palmierite-type Ba3V2O8: theory against experiment

### Volume
| source | value | notes |
|---|---|---|
| revPBE+D3 | 15.98 Å³/atom | calculated |
| rVV10 | 16.15 Å³/atom | calculated |
| GGA-PBE | 16.3 Å³/atom | calculated |
| PBE0 | 15.89 Å³/atom | calculated |
| TM | 15.69 Å³/atom | calculated |
| optB86b-vdW | 15.73 Å³/atom | calculated |
| vdW-DF-cx | 15.56 Å³/atom | calculated |
| r²SCAN0 | 15.68 Å³/atom | calculated |
| LDA | 14.88 Å³/atom | calculated |
| HSE06 | 15.91 Å³/atom | calculated |
| PBE+U | 16.33 Å³/atom | calculated |
| vdW-DF2 | 17.05 Å³/atom | calculated |
| r²SCAN | 15.89 Å³/atom | calculated |
| GGA-PBEsol | 15.46 Å³/atom | calculated |
| experiment | 15.79 Å³/atom | diffraction |
| experiment | 15.70 Å³/atom | diffraction |
| experiment | 15.88 Å³/atom | diffraction |

### Density
| source | value | notes |
|---|---|---|
| r²SCANh | 5.19 g/cm³ | calculated |
| r²SCAN | 5.16 g/cm³ | calculated |
| r²SCAN+rVV10 | 5.25 g/cm³ | calculated |
| r²SCAN+U | 5.16 g/cm³ | calculated |
| GGA-PBEsol | 5.254 g/cm³ | calculated |
| HSE06 | 5.151 g/cm³ | calculated |
| GGA-PBE | 5.03 g/cm³ | calculated |
| experiment | 5.14 g/cm³ | - |

### Lattice constant c
| source | value | notes |
|---|---|---|
| GGA-PBE | 21.41 Å | calculated |
| r²SCAN+D4 | 21.3 Å | calculated |
| AM05 | 21.21 Å | calculated |
| r²SCAN+D3 | 21.29 Å | calculated |
| optB86b-vdW | 21.32 Å | calculated |
| HSEsol | 21.07 Å | calculated |
| GGA-PBEsol | 21.16 Å | calculated |
| HSE06 | 21.25 Å | calculated |
| r²SCAN | 21.34 Å | calculated |
| LDA | 20.98 Å | calculated |
| rev-vdW-DF2 | 21.33 Å | calculated |
| vdW-DF2 | 21.73 Å | calculated |
| PBE0 | 21.25 Å | calculated |
| r²SCAN0 | 21.23 Å | calculated |
| experiment | 21.29 Å | Sr3(PO4)2 type, single crystal, X-ray diffraction |
| experiment | 21.289 Å | powder X-ray diffraction |